Computed values

Within r²SCAN+D3(BJ), rocksalt caesium chloride [Fm-3m, cubic] is found to have a heat of formation of -2.3 eV atom⁻¹. In the lab, CsCl (Pm-3m) shows a formation enthalpy of -443.1 kJ/mol, or -2.296 eV/atom (298.15 K, evaluated thermochemical data).
Within PBE, alpha-trisilicon tetranitride (remark: doubtful: it includes the strain energy of another functional's geometry) is found to have a heat of formation of -1.0 eV atom⁻¹. Experimentally, it has a formation enthalpy of -828.7 kJ/mol (powder, 298.15 K, fluorine combustion calorimetry).
GaIn3P4 [P-43m, cubic] was studied in PET-MAD-S 1.6+D3(BJ) (machine-learned potential), where its heat of formation equals -0.4 eV atom⁻¹.
GePb3Sn2 [P3m1, trigonal] was studied in PBEsol, where its heat of formation equals 0.2 eV atom⁻¹.
Within PBEsol, CMo2N3Ti2 [Imm2, orthorhombic] is found to have a heat of formation of -1.0 eV atom⁻¹.
Within MACE-MPA-0 (machine-learned potential), KO24P6RbSn8 [R3, rhombohedral] is found to have a heat of formation of -2.1 eV atom⁻¹.
Within PET-OMat-S (machine-learned potential), Ag6Au2BiPb6Sb [Amm2, orthorhombic] is found to have a heat of formation of 0.1 eV atom⁻¹.
Within SevenNet-l3i5 (machine-learned potential), AlInO3 [R3c] is found to have a heat of formation of -2.2 eV atom⁻¹.
Cd2AlGa3S8 [C2] was studied in PBEsol, where its heat of formation equals -0.8 eV atom⁻¹.
lead zirconate titanate 50/50 (Pb2ZrTiO6) [I4mm, tetragonal] was studied in MS2 (remark: doubtful: it includes the strain energy of another functional's geometry), where its heat of formation equals -2.4 eV atom⁻¹.
CoNiRuSi6 [Imm2, orthorhombic] was studied in PBE, where its heat of formation equals -0.4 eV atom⁻¹.
Li4NH [I41/a] was studied in LAK (remark: doubtful: it includes the strain energy of another functional's geometry), where its heat of formation equals -0.5 eV atom⁻¹.
Within PBEsol, Pb2HfTiO6 [P4/mmm] is found to have a heat of formation of -2.4 eV atom⁻¹.
Ge3PtSiTa2W [Pm, monoclinic] was studied in PBE, where its heat of formation equals 0.0 eV atom⁻¹.
Within MACE-MPA-0 (machine-learned potential), O8Pb5Sn [P42212, tetragonal] is found to have a heat of formation of -1.4 eV atom⁻¹.
AlAs3Sc2 [Immm, orthorhombic] was studied in PET-OMat-S (machine-learned potential), where its heat of formation equals -0.9 eV atom⁻¹.
Within PBEsol, Al3GaO6 [R3, rhombohedral] is found to have a heat of formation of -2.8 eV atom⁻¹.
Within PBE+D3(BJ), CuNi2I6 [C2/m] (remark: not the ground state) is found to have a heat of formation of -0.4 eV atom⁻¹.
AlSi3W2 [P4mm, tetragonal] was studied in PBE, where its heat of formation equals -0.3 eV atom⁻¹.
Within SevenNet-0 (machine-learned potential), Nb3O10Ta [Pm, monoclinic] is found to have a heat of formation of -2.6 eV atom⁻¹.
Within PBE, α-quartz SiO2 [P3221] is found to have a heat of formation of -2.7 eV atom⁻¹. When it is measured, the formation enthalpy is -911 kJ/mol (α-quartz, 298 K).
Within r²SCAN+D3(BJ), Hf2S4Se2Zr [C2/m, monoclinic] is found to have a heat of formation of -1.8 eV atom⁻¹.
α-gallium sesquioxide was studied in r2SCAN, where its heat of formation equals -2.1 eV atom⁻¹. In experiments on Ga2O3 (C2/m), the formation enthalpy is -259.9 kcal/mol (298 K).
Within PBE, CSi7 [P-43m, cubic] is found to have a heat of formation of 0.2 eV atom⁻¹.